Simulation summary

| crystal | symmetry | measured | functional | result |
|---|---|---|---|---|
| In2Pt3 | P63/mmc, #194 | - | r²SCAN | DOS at the Fermi level 0.14 per eV per atom |
| AlV3 | Pm-3n, #223 | - | r²SCAN | reflectance at 450 nm 55 %; reflectance at 550 nm 58 %; reflectance at 633 nm 56 %; reflectance at 650 nm 56 % |
| CdV2P4O14 | P-1, #2 | - | r2SCAN+U | Bader partial charge averaged over Cd sites 1.46 e; Bader partial charge averaged over V sites 2.07 e; Bader partial charge averaged over P sites 3.90 e; Bader partial charge averaged over O sites -1.51 e |
| Heusler SnHfCo2 | Fm-3m, #225 | saturation moment per atom = 0.3925 μB | r2SCAN + spin-orbit coupling | spin-only magnetisation 0.39 T |
| Ca4Ag3Al | Pmm2 | - | r²SCAN | shear modulus 14.3 GPa; modulus of elasticity in tension 37.9 GPa; Poisson's ratio (μ) 0.33; density ρ 3.92 g/cc; bulk modulus B 35.2 GPa; universal anisotropy index A^U 1.5 |
| MnFeAl | Pnma | - | r²SCAN | DOS at the Fermi level 0.37 per eV per atom |
| C6H10ClN3 | C2/c | - | r2SCAN+rVV10 | Vzz at the Cl nucleus 2.11 ×10²¹ V/m²; Cl quadrupolar asymmetry parameter ηQ 0.22; magnitude of the Cl quadrupole coupling constant 4.16 MHz; highest-frequency Cl NQR line 2.10 MHz |
| Sn4AuCo2 | R-3m, #166 | - | r²SCAN | number of electrons in occupied 5p states per Sn atom 2.7; Sn 5p-band center vs. EF (occupied states) -3.57 eV |
| Cs4RbK3Cl8 | R-3m | - | r2SCAN+rVV10 | energy separation between the two highest valence bands 0.00 eV |
| IrCoZrMg | F-43m, #216 | - | r²SCAN | C11 211 GPa; C12 114 GPa; C44 80.5 GPa |
| Bi2SnCa2 | P63/mmc, #194 | - | r2SCAN+rVV10 | abs. cross section per particle volume (small sphere in water, 400–700 nm) 17 μm²/μm³; abs. cross section per particle volume (small sphere in water, 700–1350 nm) 4.6 μm²/μm³ |
| C13H16AgBrN2 | P-1, #2 | - | r2SCAN + spin-orbit coupling | valence-band spin-splitting energy 0.00 meV; valence-band linear Rashba/Dresselhaus spin-splitting coefficient 0.00 eV Å; spin-splitting energy ΔE (CB) 0.00 meV; conduction band spin splitting parameter αc 0.00 eV Å |